First-principles data

With B3LYP, we obtain for rhombohedral CrBr3 (remark: it relaxed far from the starting structure) a calculated lowest direct bandgap of 3.50 eV. Experimentally, it has an optical gap of 1.48 eV (1.6 K, photoluminescence).
Calculations on wurtz-stannite AgCd2GaS4 (on the r2SCAN structure) with GLLB-SC yield a calculated lowest direct bandgap of 2.39 eV. Experiment gives it an optical gap of 2.15 eV (orthorhombic, 300 K).
Calculations on CsTa3O6(SeO3)2 [P-3m1] (on the r2SCAN structure) with CAM-B3LYP yield a calculated lowest direct bandgap of 7.30 eV.
Calculations on phase II CsNO3 with AM05 yield a calculated lowest direct bandgap of 3.42 eV.
Calculations on Mg3Sb2 [P-3m1] with r2SCAN0 yield a calculated lowest direct bandgap of 2.75 eV.
With PBE0, we obtain for Cs2KMnF6 [Fm-3m] a calculated lowest direct bandgap of 4.51 eV.
With mTASK, we obtain for chalcopyrite CuInSe2 [I-42d] (on the r2SCAN structure) a calculated lowest direct bandgap of 0.65 eV. When it is measured, the band gap is 1.04 eV (chalcopyrite, single crystal, 300 K, spectroscopic ellipsometry).
Calculations on CsLaP4O12 [P2_1] (on the r2SCAN structure) with HSE06 with spin-orbit coupling yield a calculated lowest direct bandgap of 7.17 eV.
Calculations on Ba3Ho2P4S16 [Pbcn] (on the r2SCAN structure) with r2SCAN0 (remark: 4f levels left out) yield a calculated lowest direct bandgap of 4.36 eV.
With revPBE+D3, we obtain for Mg2Si [Fm-3m] a calculated lowest direct bandgap of 2.17 eV. Experiment gives it a smallest direct gap of 2.27 eV (antifluorite, E0 transition at k = 0, tentative assignment, electroreflectance).
With PBE0, we obtain for K2Ce(PO4)2 [I4_1/amd] (on the r2SCAN structure) a calculated lowest direct bandgap of 3.93 eV. Experiment gives K2Ce(PO4)2 (P21/c) a band gap of 2.46 eV (optical absorption).
Calculations on rock-salt ScN [Fm-3m] with r2SCAN+rVV10 yield a calculated lowest direct bandgap of 1.26 eV. Experiment gives it a smallest direct gap of 2.1 eV (rock-salt).